At the MACE-MPA-0 (machine-learned potential) level, PdCu [R-3m, no. 166] shows a formation energy from the elements of -0.09 eV/atom. When PdCu (Pm-3m) is measured, the formation enthalpy is -25.3 kJ/mol. At the r2SCAN+D3(BJ) level, Ca3Sn [P63/mmc, no. 194] shows a formation energy from the elements of -0.56 eV/atom. At the PET-OMAD-S (machine-learned potential) level, ScHf2Zr3N6 [C2/m] shows a formation energy from the elements of -2.02 eV/atom. At the hybrid DFT (HSE06) level, Ca2Pd4Ga3Si [P-4m2, no. 115] (remark: doubtful: it includes the strain energy of another functional's geometry) shows a formation energy from the elements of -0.81 eV/atom. At the DFT (LDA) level, Ba4Pb2Bi5 [P2/m, no. 10] shows a formation energy from the elements of -0.74 eV/atom. At the r2SCAN+D3(BJ) level, a sheet of niobium tetrafluoride (NbF4) [I4/mmm, no. 139] (1 layer) shows a formation energy from the elements of -3.07 eV/atom. At the hybrid DFT (HSE06) level, Au4ZnGe [Fddd, no. 70] (remark: doubtful: it includes the strain energy of another functional's geometry) shows a formation energy from the elements of 0.02 eV/atom. At the vdW-DF level, Hf2PdCu2 [P4/mbm] (remark: doubtful: it includes the strain energy of another functional's geometry) shows a formation energy from the elements of -0.27 eV/atom.